Computed values

* ordered Si1.5Sn0.5C in P321, No. 150: SevenNet-l3i5 (machine-learned potential) formation energy 0.33 eV per atom
* BP, (110) film, about 10 Å thick, with Sb for the outermost P: DFT-r2SCAN near-Fermi-level density of states (DOS, window half-width ≈ 0.2 eV) 0.142 states/eV per atom
* SnMgTiTe4, 2D form: DFT-r2SCAN near-Fermi-level density of states (DOS, window half-width ≈ 0.4 eV) 0.444 states/eV per atom, degree of spin polarisation around E_F 51.04 %, maximum spin magnetic moment on a single atom 0.572 Bohr magnetons
* GaAlSe3 in Cc, No. 9: DFT-PBEsol θ_D from the mean sound velocity 248.4 K
* AgCu2Al3O6 in C2/m, (100) surface, 6.5 Å film: DFT-PBEsol E_vac − E_VBM 5.57 eV
* CrFeO3 in R-3, No. 148, Pt_Cr center, 1 of 8 replaced: DFT-PBEsol lattice parameter a 4.982 Å, unit cell dimension c 13.61 Å, mean dopant–neighbour distance over the 6 closest atoms 2.021 Å, relative change in volume per atom 1.644 %
* ordered Ga0.5Al0.5P in R3m, No. 160, Al_Ga^0 center, pure-element reservoirs, 28-atom supercell: DFT-PBE formation enthalpy -0.42 eV
* hexagonal GST-124: DFT-PBE (remark: doubtful) near-Fermi-level density of states (DOS, window half-width ≈ 0.2 eV) 0.306 states/eV per atom
* PdNi in R-3m, No. 166: DFT-PBE magnetization M 0.53 μB per atom
* Ba2ZrTiO6 in Fm-3m, neutral Ti vacancy, 40-atom cell: DFT-r2SCAN (remark: doubtful: the moment doesn't fit the electron count, so bands are partly filled on this k-mesh) total spin moment per cell 3.333 Bohr magnetons, maximum spin magnetic moment on a single atom 0.460 Bohr magnetons
* L12 Fe3Ni in Pm-3m, No. 221: DFT-PBE magnetization M 1.49 μB per atom
* GeTiO4 in Cmmm, No. 65, substitutional vanadium impurity at the titanium site, 1 of 4 replaced: DFT-HSE06 calculated HOMO-LUMO energy gap ΔE_HL 2.754 eV, total spin moment per cell 1 Bohr magnetons, maximum spin magnetic moment on a single atom 0.958 Bohr magnetons
* C49-titanium disilicide, (001)-oriented surface, t_film = 7.2 Å: DFT (LDA) near-Fermi-level density of states (DOS, window half-width ≈ 0.2 eV) 0.445 states/eV per atom
* CaMg2Bi2 in P-3m1, No. 164, H_i^0 center, pure-element reservoirs, 30-atom supercell: SevenNet-l3i5 (machine-learned potential) formation enthalpy 0.48 eV
* ordered Cd0.375Hg0.125Zn0.5Se in R3m, No. 160: DFT-PBE stiffness matrix element C33 90.69 GPa, stiffness matrix element C44 17.22 GPa, Γ-point frequency of the computational cell's topmost phonon branch 197.4 1/cm, energy relative to the composition-weighted average of CdZnSe2 and HgZnSe2 in their R3m forms 0.386 meV/atom, Poisson's ratio (Voigt–Reuss–Hill average) 0.326, aggregate compressional wave velocity V_P 3.656 km s⁻¹
* WReSe4 in Cm, sheet, 2 layers: PBE+rVV10L near-Fermi-level density of states (DOS, window half-width ≈ 0.2 eV) 0.399 states/eV per atom
* hcp yttrium, H_i^0 center, supercell size: 36 atoms: DFT-PBEsol near-Fermi-level density of states (DOS, window half-width ≈ 0.4 eV) 1.579 states/eV per atom
* delta′-niobium(III) nitride, O_N center, 1 of 18 replaced: DFT (LDA) near-Fermi-level density of states (DOS, window half-width ≈ 0.4 eV) 0.193 states/eV per atom
* K2SeBr6 in I4/mmm: DFT-PBE volume 33.9 Å^3/atom [experimental value: K2SeBr6 (Fm-3m): volume 30.91 Å³/atom (diffraction)]
* CoNi in P-6m2, No. 187, (11-20)-oriented surface, t_film = 6.1 Å: DFT-r2SCAN (remark: doubtful: it includes the strain energy of another functional's geometry) surface energy γ 2.56 J/m^2
* SnGe4C in P3m1, (11-20) surface, 7.7 Å film: DFT-PBE near-Fermi-level density of states (DOS, window half-width ≈ 0.2 eV) 0.325 states/eV per atom
* ordered Sn0.5Ge2Si0.5N4 in Pm, No. 6, Cu_i^0 center, supercell size: 28 atoms: LAK calculated largest energy gap near the Fermi level 1.261 eV, calculated HOMO-LUMO energy gap ΔE_HL 0.000 eV
* cadmium(II) selenide, slab model of the (110) surface, thickness ≈ 9 Å, Te substituted for the outermost Se: DFT-PBEsol calculated min. direct gap 1.208 eV
* ordered SnS1.5Te0.5 in Pm, No. 6: PBE+D3(BJ) near-Fermi-level density of states (DOS, window half-width ≈ 0.4 eV) 0.171 states/eV per atom
* metallic silver in C2/m, No. 12, (100)-oriented surface, t_film = 10.3 Å: DFT-PBEsol near-Fermi-level density of states (DOS, window half-width ≈ 0.2 eV) 0.279 states/eV per atom
* ordered In0.25Ga0.75Te in P3m1, No. 156, Cl_Te center (site 2 of 4), 25% Cl substitution: PBE+rVV10L (remark: doubtful: the moment doesn't fit the electron count, so bands are partly filled on this k-mesh) total spin moment per cell 0.732 Bohr magnetons, maximum spin magnetic moment on a single atom 0.166 Bohr magnetons
* Li2O in Fm-3m: DFT-PBEsol Γ-point frequency of the computational cell's topmost phonon branch 728.4 1/cm
* ordered Sn0.5Ge0.5Se in P2_1/m, No. 11: rVV10 volume 27.1 Å^3/atom
* Si3Ge2Sn in P3m1, No. 156, (11-20)-oriented surface, 6.0 Å slab, dangling bonds saturated with H: DFT-r2SCAN EA 3.16 eV
* SnWS2Te2 in P3m1, No. 156: rVV10 near-Fermi-level density of states (DOS, window half-width ≈ 0.4 eV) 0.408 states/eV per atom
* ordered CsAl0.5Ga0.5S2 in C2, No. 5: DFT-r2SCAN bulk modulus 17 GPa
* MnHgSeTe in P3m1, No. 156, (11-20)-oriented surface, t_film = 6.6 Å: DFT (LDA) (remark: not the ground state) EA 4.70 eV